Compound; Space group; System; Theory; Remark; net spin moment [μB/atom]; observed
ordered NdIn0.5Al0.5; P4/mmm, no. 123; -; DFT-HSE06; doubtful: the cell isn't fully relaxed; 1.55; -
MgMnSe2; P4/mmm; 1 + 1 superlattice; rSCAN; not the ground state; 1.25; -
Cr2Ru2Fe2InGa; P-4m2; 1 + 1 superlattice; r2SCAN+SOC; -; 0.82; -
Ta2RhAuCo2Cd2; P-4m2, no. 115; 1/1 superlattice; MS-B86bl; doubtful; 0.08; -
Ag2AlFeS4; I-4, no. 82; -; MVS; -; 0.62; -
CsMnBr3; P6_3/mmc, no. 194; -; DFT (LDA); not the ground state; 1.00; -
HfVSe4; P-3m1, no. 164; 2/2 superlattice; HSE06+D3(BJ); -; 0.17; -
L21 Co2FeAl; -; -; HISS; -; 1.29; saturation moment per atom = 1.3 μB (Heusler)
LaAmI6; P-6, no. 174; 1/1 superlattice; DFT-PBEsol; -; 0.75; -
Pt4CoNi; P4/nmm, no. 129; -; DFT-HSE06; -; 0.75; -
CrCoCuIn; P4/nmm; 1 + 1 superlattice; WC; -; 0.84; -
MnFeCo; Cmmm, no. 65; 1/1 superlattice; DFT-PBEsol; -; 1.78; -
NdGa2Sb; P4/mmm, no. 123; -; MS1; doubtful: the cells may be in different spin or electronic states, so their differences needn't come from the stated change; 0.84; -
Fe6Sc2N; P4/mmm, no. 123; -; DFT-r2SCAN; -; 1.29; -
Ta5VPdAu; Pm; 2 + 2 superlattice; DFT-PBEsol; -; 0.13; -
MnNi4Cu3; P4/mmm, no. 123; -; DFT-PBEsol; -; 0.40; -
CaUSi4; Pmma, no. 51; 2/2 superlattice; mTASK; not the ground state; 0.43; -
UBiTe; P4/nmm, no. 129; -; AM05; -; 0.89; saturation moment per atom = 0.7333 μB (single crystal, along c, 2 K, VSM magnetisation against field)
Ti2Co4CuRh; P4/mmm, no. 123; 1/1 superlattice; DFT (LDA); -; 0.00; -
TiMnCoGa; F-43m, no. 216; -; mBEEF; doubtful; 0.87; -
LaYMnRh2; Pmmn; 2 + 2 superlattice; BEEF-vdW; -; 0.77; -